When AuNbCSn (P3m1) (at p = 0.5 GPa) is calculated with DFT-PBE (remark: doubtful), the volume is 19.8 Å³ per atom. We ran GFN1-xTB (tight binding) on Ga3AlO6 (Cm) (+1.5% strain applied along the [001] axis) and found that its volume is 11.1 Å³ per atom. We ran DFT-PBE on InCu7O4 (R-3m) (at p = 2 GPa) and found that its volume is 14.1 Å³ per atom. We ran DFT-PBE on W2TeO9 (Cmmm) (at p = 10 GPa) and found that its volume is 14.4 Å³ per atom. When SnSiO4 (Cmmm) ((010) biaxial strain, ε = -0.5%) is calculated with DFT-PBEsol, the volume is 9.9 Å³ per atom. When AlAs is calculated with DFT-PBE, the volume is 23.6 Å³ per atom. Experiment gives it a volume of 22.67 Å³/atom (diffraction). When CsNaNiF6 (F-43m) is calculated with DFT-PBE, the volume is 18.2 Å³ per atom. When RbBF4 (P4/mbm) is calculated with PET-MAD-S 1.6 (machine-learned potential), the volume is 11.8 Å³ per atom. Measurements on RbBF4 (Pnma) find a volume of 15.61 Å³/atom (diffraction).